- RbHS (space group I4/m, No. 87), in the unit cell of CsHS: DFT-r2SCAN static dielectric constant 11.4
- ordered Hf0.5Zr0.5Ga (space group Amm2, No. 38): DFT-PBEsol bulk modulus 129 GPa
- Ga2At3 (space group I41/amd, No. 141), (110) plane strained biaxially by +1.5%, remaining dimensions unchanged: DFT-r2SCAN (remark: doubtful) density of states within about 0.2 eV of the Fermi level 0.141 states/eV per atom
- D022 NbPd3 (space group I4/mmm, No. 139): optB86b-vdW volume 15.2 Å³/atom; vs lab value: volume 14.90 Å³/atom (diffraction)